We ran M06-SX on BaV₂F₆ in P3̄1m (remark: not the ground state) and found that its theoretical band gap E_g is 3.31 eV.

We ran HSE06 on ZrSiC₂ in P6₃mc ((0001) biaxial strain, ε_∥ = -2.25%, ε_⊥ = 0) and found that its theoretical band gap E_g is 1.46 eV.

When zinc-blende BeS in F-43m (-1.5% biaxial strain in the (110) plane) is calculated with PBEsol, the theoretical band gap E_g is 2.70 eV. Experiment gives unstrained BeS (F-43m) a band gap of 5.5 eV.

When InAl₂P₃ in Imm2 (+2.4% biaxial strain parallel to (001)) is calculated with M05, the theoretical band gap E_g is 3.05 eV.

When Hf₃S₄Te₂ in P3m1 is calculated with HSE06+D3(BJ), the theoretical band gap E_g is 0.00 eV.

When Ca₂Ga₄SO₇ in R3m is calculated with r2SCAN, the theoretical band gap E_g is 2.66 eV.

We ran HSE06 on TiTaN in P4/mmm and found that its theoretical band gap E_g is 0.00 eV.

When InSe in Cm is calculated with evGW@r2SCAN, the theoretical band gap E_g is 1.42 eV. In the lab, InSe (phase not stated) shows a band gap of 1.2 eV.

When zircon-type ScVO4 in I41/amd is calculated with DD-RSH-CAM, the theoretical band gap E_g is 5.57 eV. As measured, it has an optical gap of 3.49 eV (77 K, lowest band of the luminescence excitation spectrum).

We ran MS2 on rhombohedral perovskite LaCuO₃ (under uniaxial strain of +1.2% in the [112̄0] direction) and found that its theoretical band gap E_g is 0.00 eV.

We ran TM on GaAl₄As₂Bi₃ in I4̄m2 and found that its theoretical band gap E_g is 0.28 eV.

We ran optPBE-vdW on Ga2Al2AsSb3 in P3m1 and found that its theoretical band gap E_g is 0.00 eV.

When tetragonal lead titanate in P4mm is calculated with HSE06, the theoretical band gap E_g is 3.06 eV.

When MgLaCd₂ in R3̄m (fixed MgLaAg₂ cell) is calculated with r2SCAN, the theoretical band gap E_g is 0.00 eV.

When Hf₃WSe₅Te₃ in P3m1 is calculated with rev-vdW-DF2, the theoretical band gap E_g is 0.00 eV.

When Pt2Cu5Ni in I4/mmm is calculated with HSE06, the theoretical band gap E_g is 0.00 eV.